{"compound": "orthorhombic Fe7Al27N34", "space_group": "C222", "method": "HSE06 hybrid DFT", "computed band gap [eV]": 2.16}
{"compound": "LaMn2Al2B", "space_group": "P4/mmm", "method": "r2SCAN meta-GGA", "computed band gap [eV]": 0.00}
{"compound": "tetragonal potassium cyanide", "space_group": "P4mm", "method": "DD-RSH-CAM", "computed band gap [eV]": 8.93}
{"compound": "rhombohedral TiRuS3", "space_group": "R3c", "method": "r2SCAN+rVV10", "computed band gap [eV]": 0.50}
{"compound": "orthorhombic LuFeBC", "space_group": "Pmc21", "method": "r2SCAN meta-GGA", "computed band gap [eV]": 0.00}
{"compound": "stibnite Sb2S3", "space_group": "Pnma", "method": "r2SCAN+rVV10", "computed band gap [eV]": 1.47, "experiment": "band gap = 1.7 eV (orthorhombic, 300 K)"}
{"compound": "BaMnTaO5", "space_group": "Pnma", "method": "r2SCAN+U", "computed band gap [eV]": 1.03}
{"compound": "ZnGa2S4", "space_group": "R3m", "method": "HSE06 hybrid DFT", "computed band gap [eV]": 0.61}
{"compound": "triclinic Ge3As2Se3", "space_group": "P-1", "method": "r2SCAN+rVV10", "computed band gap [eV]": 1.48}
{"compound": "orthorhombic LiTi2N3", "space_group": "Cmcm", "method": "r2SCAN meta-GGA", "computed band gap [eV]": 0.14}
{"compound": "HgZnF4", "space_group": "C2/c", "method": "GW (G0W0@HSE06)", "computed band gap [eV]": 5.67}
{"compound": "ZnAl2Se4", "space_group": "Imma", "method": "DD-RSH-CAM with spin-orbit coupling", "computed band gap [eV]": 0.45, "experiment": "ZnAl2Se4 (I-4): band gap = 3.52 eV (13 K, optical energy gap)"}
{"compound": "Na6Cd2O2(O2)3", "space_group": "R3m", "method": "r2SCAN meta-GGA", "computed band gap [eV]": 0.38}
{"compound": "monoclinic CaBi2SnO8", "space_group": "C2/m", "method": "HSE06 hybrid DFT", "computed band gap [eV]": 1.17}
{"compound": "tetragonal magnesium selenide", "space_group": "P4/nmm", "method": "DD-RSH-CAM with spin-orbit coupling", "computed band gap [eV]": 3.75, "experiment": "MgSe (zincblende, F-43m): band gap = 4.0 eV"}
{"compound": "trigonal SnNbSe4", "space_group": "P312", "method": "r2SCAN+rVV10", "computed band gap [eV]": 0.00}
{"compound": "orthorhombic Mn11As4Te5", "space_group": "Cmme", "method": "HSE06 hybrid DFT", "computed band gap [eV]": 1.55}
{"compound": "monoclinic BaZr2F10", "space_group": "C2/c", "method": "HSE06 hybrid DFT", "computed band gap [eV]": 8.30}
{"compound": "tetragonal Ti2RhCu2Ge2Si2", "space_group": "P4mm", "method": "r2SCAN meta-GGA", "computed band gap [eV]": 0.00}
{"compound": "chalcopyrite zinc silicon diarsenide", "space_group": "I-42d", "method": "r2SCAN meta-GGA", "computed band gap [eV]": 1.42, "experiment": "band gap = 1.7 eV"}
{"compound": "Ca2ScSbO6", "space_group": "P21/c", "method": "HSE06 hybrid DFT", "computed band gap [eV]": 5.78}
{"compound": "orthorhombic VPd2", "space_group": "Cmcm", "method": "r2SCAN meta-GGA", "computed band gap [eV]": 0.00}
{"compound": "triclinic Au2RuO6", "space_group": "P-1", "method": "r2SCAN+rVV10", "computed band gap [eV]": 0.57}
{"compound": "rhombohedral MgGe2Bi2", "space_group": "R-3m", "method": "r2SCAN+rVV10", "computed band gap [eV]": 0.00}